orthorhombic ScAgGaSn (Pmmm, #47) | DFT-PBEsol (remark: without LO-TO splitting) | highest zone-center phonon frequency 240 cm⁻¹
MgTiRhIn (F-43m), on the lattice of MgTiRhAl | PET-OMat-S+D3(BJ) (machine-learned potential) (remark: without LO-TO splitting) | highest zone-center phonon frequency 357 cm⁻¹
tetragonal MgCdZn2S4 (P-42m, #111), biaxially strained by -2% in the (001) plane | DFT-PBEsol (remark: without LO-TO splitting) | highest zone-center phonon frequency 368 cm⁻¹
hexagonal LaCuSi (P63/mmc, #194) | DFT-HSE06 (remark: without LO-TO splitting) | highest zone-center phonon frequency 275 cm⁻¹
hexagonal BaCaOTe (P63mc, #186) | DFT-r2SCAN (remark: without LO-TO splitting) | highest zone-center phonon frequency 547 cm⁻¹
tetragonal Mg2CdZn2Se5 (I-4m2, #119) | DFT-PBEsol (remark: without LO-TO splitting) | highest zone-center phonon frequency 330 cm⁻¹
rhombohedral CdZnTe2 (R3m, #160), [1-100]–[0001] shear strain: +4.5% | DFT-PBEsol (remark: without LO-TO splitting) | highest zone-center phonon frequency 177 cm⁻¹
tetragonal Sc7GaN8 (I4/mmm, #139) | DFT-PBEsol (remark: without LO-TO splitting) | highest zone-center phonon frequency 628 cm⁻¹
Hf3ZrSn2 (P-4m2), -1.5% biaxial strain in the (001) plane, other dimensions held | DFT-PBEsol (remark: without LO-TO splitting) | highest zone-center phonon frequency 238 cm⁻¹
Nb3Ru4Al (Cmmm) | DFT-PBEsol (remark: without LO-TO splitting) | highest zone-center phonon frequency 340 cm⁻¹
tetragonal TiCo2Al2 (I4/mmm, #139), under 4 GPa pressure | DFT-HSE06 (remark: doubtful: it relaxed to a cell whose proportions differ from the given one's by over 8%; without LO-TO splitting) | highest zone-center phonon frequency 325 cm⁻¹
Ti3Zn2Ga (P4/mmm), +1.5% biaxial strain in the (001) plane | PET-OMat-S (machine-learned potential) (remark: without LO-TO splitting) | highest zone-center phonon frequency 248 cm⁻¹
cubic La3YO (Pm-3m, #221) | AM05 (remark: without LO-TO splitting) | highest zone-center phonon frequency 284 cm⁻¹
trigonal SnSSe (P3m1, #156) | r2SCAN+D3(BJ) (remark: without LO-TO splitting) | highest zone-center phonon frequency 341 cm⁻¹
trigonal Ca3NbSn2O9 (P-3m1, #164) | DFT-r2SCAN (remark: without LO-TO splitting) | highest zone-center phonon frequency 857 cm⁻¹
tetragonal BaPtSn2Si (I4mm, #107) | DFT-PBEsol (remark: without LO-TO splitting) | highest zone-center phonon frequency 328 cm⁻¹
orthorhombic TaCu (Pmmn, #59) | DFT-PBEsol (remark: without LO-TO splitting) | highest zone-center phonon frequency 208 cm⁻¹
cubic Au3VTe4 (P-43m, #215), lattice fixed to that of Ag3VTe4 | PET-MAD-S 1.6 (machine-learned potential) (remark: without LO-TO splitting) | highest zone-center phonon frequency 246 cm⁻¹
tetragonal Cu2HgSiSe4 (I-42m, #121), biaxially strained by -1.5% in the (001) plane | DFT-PBEsol (remark: without LO-TO splitting) | highest zone-center phonon frequency 407 cm⁻¹
Cd3ZnSeTe3 (R3m), -2.25% biaxial strain in the (10-10) plane, other dimensions held | SevenNet-0 (machine-learned potential) (remark: without LO-TO splitting) | highest zone-center phonon frequency 200 cm⁻¹
Pd6CuAu2Zn3 (Cmmm), at 10 GPa | DFT-r2SCAN (remark: without LO-TO splitting) | highest zone-center phonon frequency 244 cm⁻¹
tetragonal AlP (aluminum phosphide) (P42/mnm, #136), uniaxial strain ∥ [001]: -3% | DFT-r2SCAN (remark: without LO-TO splitting) | highest zone-center phonon frequency 479 cm⁻¹
orthorhombic BaSrHgP2 (Cmc21, #36) | PET-OMat-S (machine-learned potential) (remark: without LO-TO splitting) | highest zone-center phonon frequency 235 cm⁻¹
Zr2Pt2GaSb (I-42d), at 1 GPa | DFT-r2SCAN (remark: without LO-TO splitting) | highest zone-center phonon frequency 238 cm⁻¹
tetragonal TaPt (P4/nmm, #129), biaxially strained by -1.5% in the (100) plane | DFT-r2SCAN (remark: without LO-TO splitting) | highest zone-center phonon frequency 185 cm⁻¹
TiAu5 (Cmmm), at 10 GPa | EAM (force field) (remark: without LO-TO splitting) | highest zone-center phonon frequency 220 cm⁻¹
orthorhombic Cu2SnS3 (dicopper tin trisulfide) (Imm2, #44) | MACE-MPA-0 (machine-learned potential) (remark: without LO-TO splitting) | highest zone-center phonon frequency 328 cm⁻¹
TiRh2 (Cmmm), +1% biaxial strain in the (001) plane | HISS (remark: without LO-TO splitting) | highest zone-center phonon frequency 287 cm⁻¹
GaAs (gallium arsenide), [110]–[001] shear strain: +0.75% | Tersoff (force field) (remark: without LO-TO splitting) | highest zone-center phonon frequency 350 cm⁻¹ [expt.: unstrained GaAs (F-43m): highest zone-centre phonon 268.2 cm⁻¹ (far-infrared ellipsometry)]
hexagonal SrPdP (P-6m2, #187) | DFT-PBEsol (remark: without LO-TO splitting) | highest zone-center phonon frequency 310 cm⁻¹
rhombohedral CO2 (carbon dioxide) (R-3m, #166) | PBEsol+D3(BJ) (remark: without LO-TO splitting) | highest zone-center phonon frequency 2305 cm⁻¹ [expt.: CO2 (alpha-CO2 (cubic), Pa-3): highest zone-centre phonon 2344 cm⁻¹ (film, 65 K, infrared transmission spectroscopy)]
rhombohedral Zr2VAl3 (R-3m, #166), uniaxial strain ∥ [0001]: -1.2% | DFT-HSE06 (remark: doubtful; without LO-TO splitting) | highest zone-center phonon frequency 457 cm⁻¹